Simulation summary

Bi₁₆Sc₁₅NbO₄₈ (bismuth scandium niobium oxide) (P1); r²SCAN; formation energy -2.49 eV per atom
La2Cu2Ag (Cmmm), (061) surface; r²SCAN; work function 3.05 eV
FeCo₂Al₄ intermetallic (I4/mmm), (110) face; RPBE; surface energy 1.79 J/m²
Ba₂GeTe₂Se₂ (P2₁/m); r²SCAN+rVV10; formation energy -1.45 eV per atom
MgCdZn2Se4 (I-42m), interstitial Co; r²SCAN+rVV10 (remark: may include the filling of a band); binding energy of one added Co atom -3.05 eV
ZrNCl (R-3m); r²SCAN+D4; shear modulus 23 GPa; Young's modulus 60 GPa
Gd₃Y₅O₁₂ (gadolinium yttrium oxide) (R-3), face: (0 0 1); r²SCAN; mean surface energy of the equilibrium shape 1.03 J/m²; share of the equilibrium shape on its main form of face 75 %; flatness of the equilibrium shape 1; elongation of the equilibrium shape 1; sphericity of the equilibrium shape 0.85; formation energy of a 5 nm particle -3.675 eV per atom
MgCoSi2 (Cmcm), (111) surface, no spin; r²SCAN; surface energy 1.46 J/m²
CuGaO2 (Pna21); r²SCAN; net magnetic moment 0.00 μB per atom
ScHfN2 (R-3m), dilute Nb solute; r²SCAN; heat of solution of Nb -1.01 eV; heat of solution of Nb at saturation 0.46 eV; change of volume by one atom of Nb -1.9 Å³
Zr₄RuPd intermetallic (I422); r²SCAN; volume 20.2 Å³ per atom
Mg2ZnAs2 (P3m1); r²SCAN; volume 20.0 Å³ per atom
SbAsSe₃ (Pnma); r²SCAN+D4; exfoliation energy 19.6 meV/Å²
BaAg₂SnS₄ (barium silver tin sulfide) (I222); a calculation of effective masses (r²SCAN on HSE06's structure, without spin-orbit coupling); mean hole mass 0.52 mₑ; hole mass in the lightest direction 0.39 mₑ; hole mass in the heaviest direction 0.87 mₑ; density-of-states mass of the holes 0.53 mₑ; holes' distance to the next band at their edge 1.68 eV; holes' least distance to the next band, among the states near their edge 1.55 eV
CuGa₃As₂Se₂ (P-4m2); r²SCAN+rVV10; elongation of the equilibrium shape 1; flatness of the equilibrium shape 1.68; share of the equilibrium shape on its main form of face 49 %; mean surface energy of the equilibrium shape 0.70 J/m²; formation energy of a 5 nm particle -0.364 eV per atom; sphericity of the equilibrium shape 0.90
Sc3GaO6 (R-3); r²SCAN+rVV10, averaged at 300 K; mean hole mass 3.48 mₑ
ZrCuSiAs-type LaMnAsO, carriers: holes; HSE06 (remark: without spin-orbit coupling); hole mass in HSE06, in the lightest direction 0.45 mₑ; hole mass in HSE06, in the heaviest direction 7.17 mₑ; assured density-of-states mass of the holes in HSE06 2.21 mₑ; complexity factor of the holes in HSE06 6.3; assured complexity factor of the holes in HSE06 6.3; least vertical distance from the holes' band to the next, near its edge, in HSE06 0.00 eV
CrB-type YSi (Cmcm); r²SCAN; shear modulus 70 GPa; Young's modulus 168 GPa
Zr₃Cu₄Si₂ (zirconium copper silicide) (P-62m), (11-21) face; RPBE; adsorption energy of H by RPBE -0.83 eV
BiB3O6 (Pca21); r²SCAN; bulk modulus 149 GPa [experiment: BiB3O6 (C2): bulk modulus 38 GPa (high-pressure powder XRD)]
Zr₄AlC₃ (zirconium aluminum carbide) (P6₃/mmc), isolated O solute atom; r²SCAN; heat of solution of O on C's site -5.34 eV; heat of solution of O on C's site at saturation 0.45 eV; change of volume by one atom of O on C's site -3.1 Å³
Pt₉Cu₃B₅ (platinum copper boride) (P-62m); r²SCAN; formation energy -0.25 eV per atom
tetragonal spinel LiZnNbO4 (P4322); r²SCAN; depth of the self-trapped electron's level 1.08 eV; electron self-trapping energy 0.19 eV; depth of the level of an electron self-trapped on Nb 1.08 eV
Ag₄Zn₃Al₂ intermetallic (P-1), F at an interstitial site; r²SCAN; binding energy of one added F atom 2.54 eV; volume that one added F atom takes up 14.5 Å³; change of the cell's net moment with one F atom added 0.00 μB
Pr7TiNi8Bi8 (F-43m); HSE06; formation energy -0.74 eV per atom
Mn₃Pd₅ intermetallic (Cmmm); r²SCAN; mean energy of a set of vacancies 1.43 eV
Ga₄TiO₈ (gallium titanium oxide) (C2/m); TASK; theoretical excess of the least direct gap over the band gap in TASK 0.01 eV
Mg4Zr3 (I4/mmm); r²SCAN+rVV10; density 3.93 g/cm³; energy above competing phases 12 meV/atom; cohesive energy 3.60 eV/atom; states at Fermi level 0.60 per eV per atom
TeSe₂ (C2); r²SCAN+rVV10; formation energy -0.01 eV per atom
β-As₂Te₃ (R-3m), Cl at an interstitial site; r²SCAN+rVV10, against HSE06's band edges (remark: relaxed again to a volume 9% larger than its try's); defect's donor level, below the conduction-band bottom 0.17 eV; defect's deepest level, from the nearer band edge 0.17 eV
SrPtIn₆ intermetallic (P4/mmm); r²SCAN+rVV10; volume 25.4 Å³ per atom
LaOs₂Si₂ (lanthanum osmium silicide) (I4/mmm), (001) face; PET-MAD, on structures that it relaxed and DFT didn't (remark: on (001), with the saddle 0.45 eV below the gas); barrier to splitting gaseous H2O by a learned potential, which relaxed the structures 0.00 eV